Computed values

PBEsol gives MnNi5 in Cmmm (+1.12% shear strain between [100] and [010]) a mean density of states in a window of roughly ±0.2 eV centred on EF of 1.169 states/eV per atom, a spin polarization around the Fermi energy of -19.13 %, a largest atomic spin magnetic moment of 3.042 μ_B, an E(ε) − E(0) of 0.617 meV per atom and a shear component of the stress tensor of 1.654 GPa.
PET-OMAD-S (machine-learned potential) gives InIr2Y2 in Immm (-3% biaxial strain in the (100) plane) a volume per atom of 20.3 Å^3/atom.
vdW-DF2 predicts that RhRuYAs2 in I-4m2 has a volume per atom of 19.7 Å^3/atom.
PBEsol predicts that AlGaScN3 in Imm2 has a transverse wave speed cT in a polycrystalline solid of 5.102 km s⁻¹ and a Debye characteristic temperature from elastic data of 790.2 K.
r2SCAN gives NbAlPb2O6 in Fm-3m an enthalpy of formation of -2.41 eV/atom.
r2SCAN+rVV10 predicts that MnWB4 in Immm has a magnetic moment per atom of 0.62 μB/atom.
N12 predicts that AuCs3Cl2 in I4/mmm has an enthalpy of formation of -1.32 eV/atom.
PBEsol gives SnO2 in I-4 (remark: without LO-TO splitting) a highest phonon wavenumber at q = 0 (without LO–TO splitting) of 802 1/cm. Experimentally, SnO2 (rutile (cassiterite), P42/mnm) has a highest zone-centre phonon of 773 cm⁻¹ (Raman).